{"formula": "Lu2Te3", "sg": "C2/m", "xc": "hybrid DFT (HSE06)", "theoretical VBM–CBM gap [eV]": 1.27}
{"formula": "Rb2PtGeTe4", "sg": "I4/mcm", "xc": "r2SCANh", "theoretical VBM–CBM gap [eV]": 1.78}
{"formula": "Ta6BCN", "sg": "P312", "xc": "DFT (r2SCAN)", "heat of formation [eV per atom]": -0.76}
{"formula": "CsLiB2C14", "sg": "P-6m2", "xc": "DFT (r2SCAN)", "theoretical direct band gap [eV]": 0.14}
{"formula": "antifluorite Mg2Sn", "lab value": "volume 25.80 Å³/atom (diffraction)", "xc": "DFT (r2SCAN)", "average volume per atom [A^3/atom]": 25.8}
{"formula": "Ni7CuGe2Si2", "sg": "P-62m", "xc": "DFT (r2SCAN)", "average volume per atom [A^3/atom]": 11.5}
{"formula": "Rb4NaVWO4F8 (2 0 -1)", "sg": "Cm", "xc": "r2SCAN+rVV10", "specific surface energy [J m-2]": 0.33}
{"formula": "ScZr7Ni4Pd4Sn8", "sg": "Imm2", "xc": "DFT (r2SCAN)", "bulk modulus B [GPa]": 126}
{"formula": "Rb2SnTe5", "sg": "I4/mcm", "case": "elements: metals", "xc": "r2SCAN+rVV10", "lowest E_f (antisite pair) [eV]": 1.45}
{"formula": "BeBCN3", "sg": "C2221", "xc": "DD-r2SCANH", "DD-r2SCANH minimum direct gap minus fundamental gap [eV]": 0.66}
{"formula": "La3InTe5", "sg": "Cmcm", "xc": "hybrid DFT (HSE06)", "theoretical VBM–CBM gap [eV]": 0.52}
{"formula": "NiRh3O8", "sg": "Immm", "xc": "DFT (r2SCAN)", "ρ [g/cc]": 6.80, "energy above the convex hull of competing phases [meV per atom]": 31, "E_coh [eV per atom]": 4.55, "density of states at the Fermi level [per eV per atom]": 0.61}
{"formula": "CdSe3I2 (11-24)", "sg": "P-3", "xc": "DFT (r2SCAN)", "remark": "perhaps lowered by a distortion", "specific surface energy [J m-2]": 0.08}
{"formula": "cubic SnO2", "sg": "Pa-3", "xc": "the study of doping limits (r2SCAN, against HSE06's band edges)", "Fermi-level limit for hole doping, measured upward from the top of the valence band [eV]": 1.31, "n-type doping limit below the conduction band minimum [eV]": -2.32}
{"formula": "beta-UO2(OH)2", "xc": "hybrid DFT (HSE06)", "theoretical VBM–CBM gap [eV]": 4.73}
{"formula": "Y23AgAl8O48", "sg": "Pm", "case": "gap: HSE06, wavelength: 589, thickness: 500", "xc": "r2SCAN with independent particles and HSE06's gap, where absorption reaches 1 per μm", "remark": "0.43 eV above the gap", "absorption onset (α = 1 μm⁻¹) [eV]": 3.05}
{"formula": "KCrP", "sg": "P4/nmm", "xc": "r2SCAN+rVV10", "remark": "the magnetic order is undecided", "maximum on-site magnetic moment [Bohr magnetons]": 2.37, "saturation magnetisation μ_0M_s [T]": 0.36, "spin polarization ratio at the Fermi energy (absolute value) [%]": 10, "E(lowest non-FM order) − E(FM) [meV per magnetic atom]": 0.0}
{"formula": "GaAlS3", "sg": "P-3m1", "xc": "r2SCAN+rVV10", "heat of formation [eV per atom]": -1.02}
{"formula": "RuSi", "sg": "Pnma", "xc": "r2SCAN+rVV10", "bulk modulus B [GPa]": 243}
{"formula": "YRh5 (30-31)", "sg": "P6/mmm", "xc": "DFT (r2SCAN)", "specific surface energy [J m-2]": 1.95}
{"formula": "AgInGeS4", "sg": "Pna21", "xc": "DFT (r2SCAN)", "ρ [g/cc]": 4.16, "energy above the convex hull of competing phases [meV per atom]": 18, "E_coh [eV per atom]": 3.48}
{"formula": "La4Ru11Rh4GeAs48", "sg": "R-3", "xc": "DFT (r2SCAN)", "total magnetic moment per atom [μB per atom]": 0.00}
{"formula": "CsKAgNbS4", "sg": "C2/c", "xc": "r2SCAN+rVV10", "average volume per atom [A^3/atom]": 29.2}
{"formula": "crichtonite-type BaMn3Ti18O38", "xc": "r2SCAN+U", "heat of formation [eV per atom]": -3.18}
{"formula": "KB3CN2", "sg": "Cmcm", "xc": "DFT (r2SCAN)", "ρ [g/cc]": 2.03, "energy above the convex hull of competing phases [meV per atom]": -33, "E_coh [eV per atom]": 6.13}
{"formula": "AgIn31P31I", "sg": "R3m", "xc": "r2SCAN+rVV10", "bulk modulus B [GPa]": 68}
{"formula": "CuHgTeBr (2 1 0)", "sg": "Pmma", "xc": "r2SCAN+rVV10", "remark": "perhaps lowered by a distortion", "specific surface energy [J m-2]": 0.34}
{"formula": "BaCdO2", "sg": "P3121", "xc": "r2SCAN+U", "bulk modulus B [GPa]": 75}
{"formula": "Y18MgMo5O36", "sg": "P3", "xc": "r2SCAN+U", "heat of formation [eV per atom]": -3.50}
{"formula": "LuInSe2", "sg": "R-3m", "xc": "r2SCAN+rVV10", "heat of formation [eV per atom]": -1.43}
{"formula": "Hf3PbC2Bi", "sg": "P2/m", "xc": "DFT (r2SCAN)", "theoretical VBM–CBM gap [eV]": 0.00}
{"formula": "LiTi2Ta6Nb10C15S6", "sg": "P31m", "xc": "DFT (r2SCAN)", "flatness of the Wulff polyhedron": 6.84, "average surface energy of the equilibrium crystal shape [J m-2]": 0.63, "formation energy E_f of 5 nm NPs [eV per atom]": -0.771}